First-principles data

thortveitite-type In₂Si₂O₇; MACE-MPA-0 (machine-learned potential); V/N: 12.4 Å³/atom [measured: volume = 11.89 Å³/atom (300 K, diffraction)]
orthorhombic TiIr₃O₈ [Cmmm, No. 65], uniaxial strain ε = +2% along [001]; RPBE; computed band-gap energy: 0.00 eV
wurtzite ZnS [P63mc]; HSE06@PBE; computed band-gap energy: 3.46 eV [measured: band gap = 3.91 eV (2H, 2 K, gap at Gamma)]
tetragonal Al₃As₂Sb [I-4m2, No. 119]; MACE-MPA-0 (machine-learned potential); GH: 29.51 GPa; Young's modulus (Voigt–Reuss–Hill average): 77.25 GPa; C11: 112.0 GPa; C12: 31.07 GPa; C13: 56.43 GPa; C33: 94.59 GPa
hexagonal WS₂ [P6₃/mmc, No. 194], (0001) in-plane biaxial strain of +0.5%; PET-OMat-S+D3(BJ) (machine-learned potential); V/N: 17.8 Å³/atom [measured: unstrained WS2 (P63/mmc): volume = 17.68 Å³/atom (diffraction)]
ZnSnF6 [Pm], -4.5% biaxial strain in the (100) plane; PBE; distance from zinc to the furthest atom in its first coordination sphere: 2.063 angstrom; (100) out-of-plane strain: 2.468 %
orthorhombic AgBiO₂ [Pmc2₁, No. 26], (001) in-plane biaxial strain of +1%; PBE; distance from silver to the furthest atom in its first coordination sphere: 2.598 angstrom
GaB3As4 [R3m]; PBE; V/N: 16.1 Å³/atom
monoclinic InAlS₃ [Cm, No. 8]; PBE+D3(BJ); computed smallest valence-to-conduction band gap at the same k-point: 1.929 eV
monoclinic NaAg₄Br₅ [C2/m, No. 12], (001) in-plane biaxial strain of +0.8%; PBE; V/N: 25.5 Å³/atom
orthorhombic TiTa [Cmmm, No. 65], uniaxial strain ε = -2.4% along [100]; PBEsol; computed band-gap energy: 0.00 eV
trigonal Ga₃B₃N₄P₂ [P3m1, No. 156], at 3 GPa; rev-vdW-DF2; V/N: 11.3 Å³/atom
rhombohedral Fe₄Ni [R-3m, No. 166]; r2SCAN; total magnetic moment per atom: 2.43 Bohr magnetons per atom [measured: Fe0.8Ni0.2 (alloy): saturation moment per atom = 2.22 μB]
monoclinic Li₂InGaO₄ [P2/m, No. 10]; PBE; V/N: 10.4 Å³/atom
CuPt-type InAlP₂; PBEsol; computed smallest valence-to-conduction band gap at the same k-point: 1.542 eV [measured: In0.5Al0.5P (zincblende random alloy, F-43m): smallest direct gap = 2.6 eV (film, low-temperature optical absorption)]
HfSn₂S₅Se, 2D sheet, ε_biax = -0.75% in plane; PBEsol; computed band-gap energy: 0.66 eV